Relaxed structures from a DFT study of interstitial Pt in PbSe (Fm-3m)

They can include metastable forms and reference structures, such as a clean host or a free molecule. Learned potentials proposed many of the starting structures, and made any amorphous part.

A periodic cell (Pb64PtSe64), relaxed in r2SCAN+rVV10:
129
Lattice="-12.2813 0 12.2813 0 12.2813 12.2813 -12.2813 12.2813 0" pbc="T T T"
Pb -6.084 3.098 3.099
Se -3.026 3.08 3.076
Pb -9.165 6.147 3.084
Se -6.103 6.161 3.078
Pb -12.256 9.204 3.051
Se -9.207 9.218 3.079
Pb -15.315 12.297 3.079
Se -12.249 12.268 3.071
Se -9.227 6.146 6.14
Pb -6.212 6.177 6.15
Se -12.285 9.187 6.145
Se -15.312 12.232 6.147
Pb -18.395 12.306 6.148
Pb -15.283 15.253 6.147
Pb -9.155 3.064 6.156
Se -6.111 3.076 6.154
Se -3.221 5.969 6.171
Pb -12.242 6.155 6.169
Pb -15.313 9.211 6.151
Pb -9.265 9.214 6.154
Se -6.267 9.194 6.15
Pb -3.38 9.587 6.248
Pb -12.253 12.198 6.154
Se -9.164 12.295 6.15
Se -12.266 15.192 6.152
Pb -11.889 18.066 6.268
Pb -12.231 3.077 9.233
Se -9.171 3.073 9.223
Se -12.238 6.138 9.208
Pb -9.169 6.144 9.236
Se -6.097 6.154 9.221
Pb -18.384 9.228 9.228
Se -15.335 9.226 9.213
Pb -12.271 9.198 9.249
Se -9.205 9.218 9.225
Se -3.08 9.26 9.234
Pb -21.461 12.278 9.217
Se -18.388 12.294 9.219
Pb -15.314 12.287 9.23
Se -12.244 12.269 9.226
Pb -9.174 12.286 9.241
Se -6.106 12.296 9.217
Pb -18.367 15.374 9.221
Se -15.31 15.367 9.226
Se -9.169 15.354 9.219
Se -12.197 18.392 9.234
Pb -15.276 18.466 9.184
Pb -15.29 6.173 9.265
Pb -6.154 9.22 9.265
Pb -12.238 15.306 9.278
Pb -15.302 3.108 12.316
Se -12.241 3.066 12.284
Pb -12.22 6.136 12.329
Se -9.16 6.147 12.281
Pb -18.355 6.16 12.321
Se -15.301 6.161 12.306
Pb -21.474 9.215 12.281
Se -18.408 9.224 12.284
Pb -15.329 9.238 12.32
Se -12.261 9.21 12.302
Pb -9.201 9.214 12.31
Se -6.123 9.226 12.294
Pb -24.526 12.271 12.285
Se -21.456 12.289 12.286
Pb -18.384 12.296 12.291
Se -15.319 12.305 12.283
Pb -12.25 12.264 12.309
Se -9.176 12.289 12.292
Pb -6.105 12.299 12.305
Se -3.036 12.3 12.294
Se -12.241 15.348 12.297
Pb -21.447 15.359 12.296
Se -18.385 15.362 12.289
Pb -15.306 15.379 12.289
Pb -9.163 15.359 12.307
Se -6.101 15.365 12.298
Pb -18.362 18.437 12.289
Se -15.308 18.439 12.276
Pb -12.226 18.418 12.309
Se -9.162 18.428 12.29
Pb -15.33 21.515 12.3
Se -12.263 21.494 12.267
Se -12.184 6.099 15.331
Pb -18.422 9.229 15.333
Se -15.377 9.279 15.336
Pb -21.46 12.286 15.349
Pb -15.314 12.334 15.334
Pb -24.517 15.327 15.338
Pb -21.408 18.43 15.344
Se -12.241 18.427 15.342
Se -15.325 21.501 15.346
Pb -12.308 9.155 15.439
Se -9.185 9.213 15.356
Se -18.394 12.303 15.364
Se -12.251 12.288 15.353
Pb -9.18 12.28 15.373
Se -6.107 12.295 15.362
Se -21.446 15.353 15.366
Pb -18.372 15.373 15.35
Se -15.312 15.387 15.359
Pb -12.234 15.357 15.367
Se -9.171 15.357 15.362
Se -18.362 18.439 15.358
Pb -15.288 18.448 15.351
Pb -18.39 21.511 15.359
Pb -15.225 6.236 15.472
Pt -13.794 7.665 18.21
Se -12.088 9.375 18.43
Pb -18.431 12.347 18.431
Se -9.172 12.288 18.432
Pb -12.266 12.386 18.424
Se -15.287 12.465 18.43
Pb -21.393 15.311 18.438
Se -18.396 15.355 18.435
Pb -15.293 15.449 18.442
Se -12.246 15.407 18.427
Pb -18.292 18.447 18.446
Se -21.293 18.455 18.43
Se -15.285 18.456 18.427
Pb -21.363 21.476 18.421
Se -18.351 21.504 18.43
Pb -12.277 9.183 21.451
Se -12.247 12.276 21.502
Pb -18.372 15.369 21.532
Se -15.312 15.382 21.509
Se -18.365 18.433 21.505
Se -21.479 21.497 21.5
Pb -15.306 12.343 21.552
Pb -21.396 18.432 21.558

A periodic cell (Pb64PtSe64), relaxed in r2SCAN+rVV10:
129
Lattice="-12.2813 0 12.2813 0 12.2813 12.2813 -12.2813 12.2813 0" pbc="T T T"
Pb -6.099 3.067 3.097
Se -3.05 3.061 3.058
Se -6.148 6.144 3.05
Pb -3.078 6.13 3.072
Pb -9.225 6.187 3.099
Se -9.226 9.23 3.067
Pb -6.162 9.216 3.07
Se -12.309 12.264 3.063
Pb -9.252 12.299 3.094
Pb -12.27 15.323 3.098
Se -6.134 3.073 6.128
Pb -6.15 6.147 6.127
Se -3.083 6.133 6.128
Se -9.222 6.151 6.132
Se -12.301 9.192 6.122
Pb -9.233 9.24 6.147
Se -6.158 9.212 6.128
Pb -3.096 9.199 6.127
Se -15.385 12.273 6.125
Pb -12.309 12.263 6.149
Pb -6.192 12.285 6.141
Pb -15.335 15.341 6.145
Pb -12.293 18.389 6.138
Se -9.241 12.289 6.161
Se -12.277 15.335 6.151
Pb -9.205 15.359 6.164
Se -9.21 3.073 9.186
Pb -6.149 3.075 9.195
Se -12.294 6.109 9.193
Pb -9.226 6.144 9.196
Se -6.152 6.144 9.193
Pb -3.076 6.123 9.2
Se -15.374 9.198 9.198
Pb -12.301 9.162 9.161
Se -9.236 9.216 9.197
Pb -6.18 9.226 9.201
Se -3.092 9.201 9.196
Pb -0.025 9.202 9.191
Se -12.359 12.219 9.188
Se -18.466 12.282 9.201
Pb -15.415 12.275 9.162
Se -6.171 12.289 9.198
Pb -3.097 12.274 9.191
Se -15.348 15.338 9.196
Se -9.167 15.403 9.183
Se -12.29 18.406 9.194
Pb -9.302 12.353 9.291
Pb -12.238 15.292 9.274
Pt -10.737 13.793 12.158
Pb -15.268 3.046 12.271
Se -12.253 3.032 12.268
Pb -12.276 6.04 12.266
Se -15.373 6.136 12.265
Se -9.222 6.073 12.266
Pb -6.142 6.147 12.26
Pb -18.381 6.195 12.261
Se -12.267 9.034 12.268
Pb -15.424 9.148 12.262
Pb -9.254 9.092 12.26
Se -18.425 9.205 12.266
Se -6.15 9.205 12.265
Pb -3.099 9.191 12.262
Pb -21.527 9.294 12.269
Pb -12.644 11.908 12.296
Se -9.032 12.088 12.282
Se -21.54 12.302 12.278
Pb -18.527 12.295 12.265
Se -15.523 12.296 12.271
Pb -6.043 12.306 12.255
Se -3.031 12.267 12.271
Pb -21.502 15.33 12.279
Pb -15.458 15.317 12.264
Se -5.99 15.325 12.265
Se -18.471 15.353 12.261
Se -12.451 15.502 12.268
Pb -8.867 15.712 12.341
Se -15.365 18.415 12.265
Pb -12.265 18.511 12.26
Se -9.242 18.584 12.27
Se -12.294 21.532 12.266
Se -12.29 6.11 15.343
Pb -9.219 6.136 15.341
Se -15.368 9.201 15.331
Se -9.229 9.215 15.341
Pb -6.169 9.221 15.323
Se -12.343 12.228 15.348
Se -18.46 12.282 15.346
Pb -9.271 12.319 15.274
Se -6.17 12.284 15.34
Pb -3.088 12.267 15.337
Se -15.345 15.339 15.336
Pb -12.247 15.3 15.279
Se -21.488 15.357 15.337
Pb -18.428 15.352 15.341
Se -18.43 18.422 15.334
Pb -15.352 18.405 15.327
Se -12.288 18.402 15.338
Se -15.368 21.481 15.335
Pb -12.302 21.482 15.339
Pb -12.294 9.159 15.373
Pb -15.413 12.275 15.369
Se -9.165 15.397 15.35
Se -12.3 9.192 18.411
Pb -9.231 9.231 18.393
Se -15.385 12.273 18.414
Pb -12.314 12.266 18.393
Se -9.242 12.287 18.391
Pb -6.183 12.284 18.388
Pb -15.338 15.344 18.397
Se -12.282 15.338 18.386
Se -18.415 15.354 18.4
Pb -9.211 15.36 18.408
Se -21.504 18.433 18.403
Pb -18.433 18.427 18.398
Se -15.366 18.415 18.402
Pb -12.294 18.392 18.393
Se -18.439 21.492 18.402
Pb -15.376 21.481 18.398
Pb -9.248 12.295 21.442
Pb -21.509 18.458 21.449
Se -12.308 12.265 21.473
Se -15.339 15.341 21.474
Pb -12.271 15.324 21.456
Pb -18.397 15.352 21.45
Se -18.431 18.427 21.478
Pb -15.362 18.408 21.456
Se -21.513 21.509 21.476
Pb -18.45 21.498 21.454
Pb -12.29 12.281 24.544

A periodic cell (Pb27PtSe27, charge +2), relaxed in HSE06 with forces of up to 0.12 eV/Å left:
55
Lattice="9.2109 0 -9.2109 0 9.2109 -9.2109 9.2109 9.2109 0" pbc="T T T"
Se 12.11 12.373 -15.538
Pb 9.216 6.272 -15.377
Pb 12.261 9.249 -15.385
Se 9.236 9.283 -15.35
Pb 15.34 18.371 -15.37
Pb 12.32 15.375 -15.327
Se 15.367 15.458 -15.349
Pt 13.83 12.487 -13.822
Se 9.258 6.17 -12.284
Pb 12.3 6.195 -12.309
Pb 9.163 9.131 -12.291
Se 6.149 9.31 -12.288
Pb 15.352 9.257 -12.293
Se 9.27 12.328 -12.286
Pb 15.313 15.39 -12.336
Se 12.297 15.455 -12.277
Pb 12.278 18.374 -12.31
Se 12.248 9.293 -12.227
Se 15.548 12.382 -12.102
Pb 11.982 12.115 -11.986
Pb 6.147 9.132 -9.274
Se 12.298 12.329 -9.261
Se 9.228 3.125 -9.209
Se 6.152 6.165 -9.18
Pb 9.214 6.2 -9.225
Se 12.301 6.167 -9.238
Pb 3.06 6.273 -9.219
Pb 15.362 6.271 -9.227
Pb 12.256 9.121 -9.19
Pb 18.41 9.228 -9.235
Se 3.086 9.282 -9.204
Se 9.229 9.283 -9.211
Se 15.368 9.282 -9.216
Se 6.148 12.326 -9.165
Pb 9.209 12.328 -9.221
Se 9.227 15.384 -9.211
Pb 6.151 3.11 -9.132
Pb 6.458 12.113 -6.458
Pb 9.129 3.108 -6.157
Se 3.069 6.219 -6.16
Pb 9.247 9.125 -6.182
Se 6.21 9.291 -6.188
Pb 3.102 3.081 -6.118
Pb 6.128 6.192 -6.138
Se 9.201 6.166 -6.135
Se 12.306 9.295 -6.135
Se 9.176 12.334 -6.139
Se 6.029 3.186 -6.026
Se 3.203 3.188 -3.193
Pb 0.096 3.114 -3.078
Pb 6.115 3.105 -3.109
Se 6.175 6.233 -3.052
Pb 9.209 6.273 -3.074
Se 9.221 9.285 -3.068
Pb 3.07 3.111 -0.099

A periodic cell (Pb27PtSe27, charge +1, net moment 1 μB), relaxed in HSE06:
55
Lattice="9.2109 0 -9.2109 0 9.2109 -9.2109 9.2109 9.2109 0" pbc="T T T"
Se 12.133 12.338 -15.499
Pb 9.211 6.236 -15.394
Pb 12.27 9.257 -15.363
Se 15.416 15.412 -15.368
Se 9.259 9.262 -15.326
Pb 12.289 15.331 -15.344
Pt 13.845 12.451 -13.789
Pb 15.25 15.316 -12.382
Se 9.239 6.166 -12.257
Pb 12.246 6.189 -12.312
Pb 9.125 9.141 -12.312
Se 6.145 9.235 -12.28
Pb 15.284 9.258 -12.347
Se 9.162 12.321 -12.253
Se 12.259 9.248 -12.198
Se 12.267 15.412 -12.217
Se 15.554 12.323 -12.081
Pb 11.948 12.176 -11.941
Pb 15.32 6.233 -9.276
Pb 6.109 9.141 -9.297
Se 6.17 12.319 -9.261
Se 9.237 3.113 -9.187
Pb 3.028 6.238 -9.209
Se 6.167 6.164 -9.185
Pb 9.171 6.166 -9.249
Se 12.307 6.168 -9.177
Pb 12.233 9.142 -9.187
Pb 18.383 9.234 -9.249
Se 3.097 9.261 -9.166
Se 9.235 9.267 -9.19
Se 15.379 9.258 -9.2
Pb 9.195 12.312 -9.225
Se 9.237 15.381 -9.187
Pb 6.104 3.094 -9.129
Se 12.292 12.325 -9.138
Pb 6.484 12.174 -6.475
Pb 6.11 6.187 -6.174
Pb 9.235 9.141 -6.188
Se 6.225 9.246 -6.165
Pb 15.331 9.154 -6.187
Pb 3.136 3.07 -6.075
Se 6.102 3.133 -6.072
Pb 9.134 3.093 -6.131
Se 3.107 6.201 -6.106
Se 9.246 6.166 -6.117
Se 12.329 9.243 -6.095
Se 9.286 12.326 -6.132
Pb 0.084 3.093 -3.107
Se 3.142 3.135 -3.109
Pb 6.068 3.071 -3.143
Se 6.159 6.208 -3.055
Pb 9.145 6.232 -3.1
Pb 12.234 9.155 -3.092
Se 9.224 9.26 -3.045
Pb 3.079 3.095 -0.076

A periodic cell (Pb27PtSe27), relaxed in HSE06:
55
Lattice="9.2109 0 -9.2109 0 9.2109 -9.2109 9.2109 9.2109 0" pbc="T T T"
Se 12.466 12.277 -15.513
Pb 9.214 6.19 -15.37
Se 9.192 9.196 -15.4
Pb 12.244 9.286 -15.3
Pb 12.229 15.285 -15.306
Se 15.373 15.365 -15.341
Pb 15.325 18.376 -15.348
Pt 10.765 12.27 -13.812
Pb 9.32 9.338 -12.363
Pb 6.216 6.237 -12.303
Se 9.254 6.228 -12.288
Pb 12.306 6.197 -12.285
Pb 3.112 9.217 -12.277
Se 6.177 9.237 -12.281
Se 15.487 12.305 -12.3
Pb 9.282 15.327 -12.346
Se 12.36 9.193 -12.234
Se 12.362 15.397 -12.227
Se 9.068 12.334 -12.111
Pb 12.659 12.342 -11.931
Se 9.26 3.097 -9.312
Pb 9.228 6.224 -9.277
Pb 9.244 18.384 -9.265
Pb 6.163 3.087 -9.209
Se 6.17 6.142 -9.201
Pb 3.068 6.223 -9.169
Se 12.314 6.152 -9.195
Se 3.098 9.224 -9.202
Pb 6.162 9.219 -9.22
Se 9.237 9.236 -9.215
Pb 12.296 9.165 -9.172
Se 15.379 9.243 -9.212
Se 6.161 12.299 -9.208
Se 9.242 15.379 -9.209
Pb 9.22 12.3 -9.125
Se 12.288 12.294 -9.102
Pb 8.88 3.085 -6.492
Se 9.197 6.182 -6.179
Pb 9.223 9.199 -6.157
Pb 3.082 3.081 -6.127
Se 6.061 3.088 -6.117
Se 3.089 6.188 -6.123
Pb 6.1 6.213 -6.147
Se 6.164 9.224 -6.139
Se 12.298 9.167 -6.129
Pb 6.241 12.29 -6.149
Se 9.28 12.298 -6.09
Pb 0.042 3.117 -3.076
Se 3.051 3.081 -3.112
Pb 6.083 3.097 -3.064
Se 6.181 6.166 -3.063
Pb 6.218 9.182 -3.086
Se 9.245 9.208 -3.074
Pb 3.099 3.084 -0.084
Pb 6.152 6.167 -0.015

A periodic cell (Pb27PtSe27, charge -1, net moment 1 μB), relaxed in HSE06:
55
Lattice="9.2109 0 -9.2109 0 9.2109 -9.2109 9.2109 9.2109 0" pbc="T T T"
Pb 15.343 12.299 -15.362
Pb 12.284 15.327 -15.374
Se 15.347 15.318 -15.354
Pb 18.343 15.353 -15.396
Pb 15.359 18.344 -15.359
Se 9.221 9.238 -15.322
Pb 12.246 9.185 -15.305
Pb 9.2 12.251 -15.332
Se 12.283 12.253 -15.328
Pb 15.314 15.343 -12.357
Pb 9.231 3.103 -12.255
Pb 12.243 6.142 -12.272
Pb 9.213 9.212 -12.286
Se 6.163 9.252 -12.274
Pb 6.157 12.263 -12.291
Se 9.23 12.28 -12.264
Pb 12.28 12.279 -12.279
Se 15.375 12.306 -12.29
Se 9.261 6.159 -12.234
Pb 3.094 9.217 -12.236
Se 12.286 9.229 -12.247
Se 12.331 15.357 -12.233
Se 6.212 6.101 -9.332
Pb 15.368 12.196 -9.29
Pb 12.205 15.342 -9.288
Se 9.238 3.069 -9.191
Pb 9.201 6.146 -9.244
Se 12.331 6.114 -9.155
Pb 0.039 9.222 -9.202
Se 3.111 9.2 -9.18
Pb 6.181 9.178 -9.229
Se 9.242 9.228 -9.205
Pb 12.31 9.197 -9.201
Se 15.387 9.19 -9.176
Se 6.164 12.243 -9.215
Pb 3.082 12.257 -9.195
Pb 9.212 12.287 -9.221
Se 12.303 12.256 -9.19
Se 9.252 15.354 -9.165
Pb 5.729 5.751 -6.529
Pb 9.297 9.246 -6.183
Se 6.062 9.32 -6.186
Se 6.147 2.907 -6.145
Se 2.922 6.119 -6.055
Se 9.289 6.093 -6.115
Se 12.358 9.201 -6.107
Pb 12.213 12.206 -6.121
Se 9.206 12.317 -6.12
Pt 7.341 7.434 -5.179
Se 6.179 6.147 -3.056
Pb 9.18 6.186 -3.102
Pb 6.167 9.191 -3.068
Se 3.093 3.066 -3.046
Se 9.277 9.289 -2.996
Pb 6.106 6.104 -0.067

A periodic cell (Pb27PtSe27, charge +2), relaxed in DD-RSH-CAM:
55
Lattice="9.2109 0 -9.2109 0 9.2109 -9.2109 9.2109 9.2109 0" pbc="T T T"
Se 12.115 12.375 -15.531
Pb 9.218 6.265 -15.374
Se 9.236 9.284 -15.353
Pb 12.267 9.254 -15.381
Se 15.367 15.441 -15.35
Pb 15.342 18.376 -15.371
Pb 12.312 15.383 -15.334
Pt 13.83 12.512 -13.822
Se 9.254 6.165 -12.283
Pb 12.301 6.203 -12.309
Pb 9.165 9.14 -12.294
Se 6.145 9.304 -12.292
Pb 15.35 9.264 -12.296
Se 9.235 12.332 -12.282
Se 12.296 15.436 -12.277
Pb 15.323 15.398 -12.325
Pb 12.277 18.377 -12.307
Se 12.248 9.281 -12.23
Se 15.541 12.386 -12.108
Pb 11.98 12.124 -11.981
Pb 6.143 9.14 -9.273
Se 9.226 3.126 -9.21
Se 6.153 6.16 -9.184
Pb 9.215 6.206 -9.223
Se 12.3 6.161 -9.237
Pb 3.064 6.266 -9.217
Pb 15.361 6.266 -9.225
Pb 12.261 9.133 -9.191
Se 3.083 9.282 -9.203
Se 9.226 9.287 -9.212
Se 15.368 9.283 -9.218
Se 6.153 12.33 -9.201
Pb 9.212 12.328 -9.221
Se 12.292 12.332 -9.228
Se 9.226 15.378 -9.212
Pb 6.146 3.108 -9.133
Pb 6.46 12.121 -6.457
Pb 9.129 3.106 -6.152
Se 3.071 6.211 -6.157
Pb 9.246 9.135 -6.177
Se 6.208 9.277 -6.189
Pb 3.1 3.082 -6.123
Pb 6.128 6.198 -6.136
Se 9.202 6.161 -6.137
Se 12.306 9.288 -6.133
Se 9.211 12.337 -6.147
Se 6.042 3.179 -6.04
Se 3.19 3.181 -3.181
Pb 0.094 3.112 -3.083
Pb 6.119 3.104 -3.107
Se 6.173 6.225 -3.054
Pb 9.211 6.268 -3.075
Se 9.219 9.286 -3.069
Pb 3.075 3.107 -0.097
Pb 9.201 9.226 -0.024

A periodic cell (Pb27PtSe27, charge +1, net moment 1 μB), relaxed in DD-RSH-CAM:
55
Lattice="9.2109 0 -9.2109 0 9.2109 -9.2109 9.2109 9.2109 0" pbc="T T T"
Se 12.135 12.338 -15.497
Pb 9.214 6.232 -15.391
Pb 12.273 9.258 -15.361
Se 15.417 15.402 -15.371
Se 9.258 9.262 -15.329
Pb 12.287 15.335 -15.346
Pt 13.845 12.457 -13.789
Pb 15.258 15.32 -12.374
Se 9.236 6.164 -12.259
Pb 12.248 6.189 -12.31
Pb 9.126 9.148 -12.312
Se 6.142 9.233 -12.284
Pb 15.287 9.259 -12.344
Se 9.146 12.322 -12.254
Se 12.257 9.245 -12.2
Se 12.264 15.402 -12.217
Se 15.552 12.323 -12.084
Pb 11.947 12.182 -11.941
Pb 15.322 6.228 -9.275
Pb 6.109 9.147 -9.296
Se 6.168 12.32 -9.277
Se 9.235 3.114 -9.188
Pb 3.031 6.233 -9.206
Se 6.166 6.163 -9.189
Pb 9.174 6.169 -9.247
Se 12.304 6.165 -9.178
Pb 12.237 9.148 -9.185
Pb 18.385 9.233 -9.247
Se 3.094 9.261 -9.167
Se 9.233 9.268 -9.192
Se 15.377 9.259 -9.202
Pb 9.196 12.313 -9.224
Se 9.235 15.379 -9.189
Pb 6.105 3.094 -9.13
Se 12.291 12.326 -9.123
Pb 6.483 12.18 -6.475
Pb 6.112 6.187 -6.173
Pb 9.236 9.148 -6.185
Se 6.223 9.244 -6.167
Pb 15.333 9.156 -6.185
Pb 3.135 3.071 -6.075
Se 6.108 3.129 -6.078
Pb 9.137 3.093 -6.13
Se 3.106 6.197 -6.106
Se 9.245 6.164 -6.119
Se 12.329 9.242 -6.095
Se 9.301 12.327 -6.133
Pb 0.082 3.093 -3.106
Se 3.136 3.131 -3.103
Pb 6.069 3.071 -3.141
Se 6.155 6.204 -3.058
Pb 9.146 6.228 -3.099
Pb 12.235 9.158 -3.09
Se 9.222 9.26 -3.047
Pb 3.08 3.095 -0.074

A periodic cell (Pb27PtSe27), relaxed in DD-RSH-CAM:
55
Lattice="9.2109 0 -9.2109 0 9.2109 -9.2109 9.2109 9.2109 0" pbc="T T T"
Se 12.464 12.277 -15.511
Pb 9.214 6.187 -15.37
Se 9.193 9.2 -15.4
Pb 12.249 9.284 -15.305
Pb 12.234 15.286 -15.31
Se 15.372 15.365 -15.342
Pb 15.325 18.381 -15.348
Pt 10.765 12.271 -13.812
Pb 9.315 9.335 -12.357
Pb 6.216 6.232 -12.302
Se 9.255 6.228 -12.29
Pb 12.306 6.194 -12.285
Pb 3.111 9.218 -12.277
Se 6.178 9.237 -12.281
Se 15.49 12.306 -12.3
Pb 9.279 15.329 -12.341
Se 12.36 9.197 -12.235
Se 12.361 15.395 -12.228
Se 9.069 12.334 -12.112
Pb 12.659 12.342 -11.931
Se 9.26 3.097 -9.315
Pb 9.228 6.22 -9.277
Pb 9.244 18.388 -9.265
Pb 6.163 3.087 -9.209
Se 6.17 6.142 -9.202
Pb 3.069 6.219 -9.168
Se 12.313 6.152 -9.196
Se 3.098 9.224 -9.202
Pb 6.162 9.221 -9.219
Se 9.237 9.235 -9.215
Pb 12.296 9.169 -9.171
Se 15.38 9.242 -9.212
Se 6.161 12.298 -9.208
Se 9.241 15.379 -9.209
Pb 9.218 12.3 -9.129
Se 12.288 12.294 -9.1
Pb 8.88 3.085 -6.492
Se 9.197 6.178 -6.179
Pb 9.223 9.201 -6.157
Pb 6.238 12.29 -6.151
Pb 3.079 3.081 -6.124
Se 6.058 3.088 -6.117
Se 3.087 6.187 -6.122
Pb 6.101 6.209 -6.147
Se 6.164 9.224 -6.14
Se 12.297 9.167 -6.128
Se 9.278 12.298 -6.091
Pb 0.044 3.117 -3.079
Se 3.053 3.081 -3.11
Pb 6.086 3.097 -3.062
Se 6.181 6.167 -3.064
Pb 6.218 9.187 -3.085
Se 9.247 9.209 -3.076
Pb 3.102 3.084 -0.08
Pb 6.153 6.165 -0.014

A periodic cell (Pb27PtSe27, charge -1, net moment 1 μB), relaxed in DD-RSH-CAM:
55
Lattice="9.2109 0 -9.2109 0 9.2109 -9.2109 9.2109 9.2109 0" pbc="T T T"
Pb 15.35 12.286 -15.356
Se 15.348 15.314 -15.36
Pb 18.348 15.348 -15.399
Pb 15.358 18.346 -15.368
Se 9.222 9.235 -15.325
Pb 12.255 9.179 -15.299
Se 12.281 12.25 -15.328
Pb 9.196 12.257 -15.333
Pb 15.311 15.334 -12.358
Pb 9.229 3.1 -12.26
Pb 12.251 6.149 -12.27
Se 6.167 9.25 -12.277
Pb 9.23 9.216 -12.28
Se 12.293 9.232 -12.25
Pb 6.153 12.275 -12.297
Se 9.228 12.288 -12.262
Pb 12.29 12.276 -12.268
Se 15.377 12.299 -12.286
Se 9.253 6.156 -12.24
Pb 3.087 9.218 -12.234
Se 12.321 15.356 -12.235
Se 6.207 6.095 -9.331
Pb 15.365 12.192 -9.289
Pb 12.205 15.338 -9.282
Se 9.232 3.069 -9.195
Pb 9.209 6.149 -9.24
Se 12.333 6.114 -9.155
Pb 0.037 9.218 -9.205
Se 3.111 9.198 -9.174
Pb 6.183 9.176 -9.219
Se 9.241 9.233 -9.2
Pb 12.315 9.199 -9.205
Se 15.388 9.191 -9.187
Se 6.167 12.244 -9.217
Pb 3.084 12.258 -9.197
Pb 9.222 12.291 -9.211
Se 12.303 12.258 -9.185
Se 9.248 15.353 -9.175
Pb 5.724 5.752 -6.523
Se 6.137 2.909 -6.155
Pb 12.278 6.116 -6.163
Se 6.064 9.316 -6.188
Pb 9.296 9.254 -6.176
Se 2.924 6.114 -6.06
Se 9.288 6.096 -6.116
Se 12.345 9.204 -6.109
Pb 12.215 12.212 -6.12
Se 9.21 12.31 -6.121
Pt 7.339 7.435 -5.173
Se 3.088 3.069 -3.051
Se 6.18 6.146 -3.051
Pb 9.185 6.19 -3.097
Pb 6.162 9.199 -3.063
Se 9.266 9.29 -3.004
Pb 6.107 6.108 -0.072
